Simulation summary

According to DFT (r2SCAN), orthorhombic NaLa$_{10}$Ru$_6$Rh$_4$Si$_8$O (Amm2, No. 38) (nonmagnetic calculation) has a cell volume per atom of 22 Å3/atom.

At the DFT (r2SCAN) level, trigonal Ta$_4$C$_3$Sb$_2$ (P$\bar{3}$m1, No. 164) shows a cell volume per atom of 16 Å3/atom.

According to hybrid DFT (HSE06), Mg17V6O32 (R-3m) has a cell volume per atom of 11 Å3/atom.

At the DFT (r2SCAN) level, rhombohedral Pt$_3$Au$_2$ (R$\bar{3}$m, No. 166) shows a cell volume per atom of 16 Å3/atom.

At the DFT (r2SCAN) level, orthorhombic Zr$_2$NbSi$_2$ (Cmmm, No. 65) shows a cell volume per atom of 18 Å3/atom.

According to DFT (r2SCAN), hexagonal Ti$_4$CuC$_3$ (P6$_3$/mmc, No. 194) (nonmagnetic calculation) has a cell volume per atom of 12 Å3/atom.

According to DFT (r2SCAN), RhV3O9 (P63/mmc) has a cell volume per atom of 20 Å3/atom.

According to DFT (r2SCAN), In2WO4 (I4/mmm) has a cell volume per atom of 17 Å3/atom.

According to DFT (r2SCAN), M'-type DyTaO$_4$ has a cell volume per atom of 12 Å3/atom. Experiment gives DyTaO4 (P2/c) a volume of 12.36 Å³/atom (diffraction).

According to DFT (r2SCAN), tetragonal Ti$_2$NbO$_3$ (P4/mmm, No. 123) has a cell volume per atom of 12 Å3/atom.

At the DFT (r2SCAN) level, monoclinic ScHf$_7$N$_{10}$ (Pm, No. 6) shows a cell volume per atom of 13 Å3/atom.

At the DFT (r2SCAN) level, PdHf11O24 (P1) shows a cell volume per atom of 12 Å3/atom.

According to r2SCAN+rVV10, KAc2SbTe2 (P-3m1) has a cell volume per atom of 40 Å3/atom.

At the DFT (r2SCAN) level, tetragonal La$_2$CoO$_4$ (I4/mmm, No. 139) shows a cell volume per atom of 15 Å3/atom. Measurements on La2CoO4 (Cmce) find a volume of 13.50 Å³/atom (diffraction).

According to HSE06+D3, trigonal CaCdIn(OH)S$_3$ (P3m1, No. 156) has a cell volume per atom of 19 Å3/atom.

According to DFT (r2SCAN), Sm3Ge6N11 (P4bm) has a cell volume per atom of 14 Å3/atom.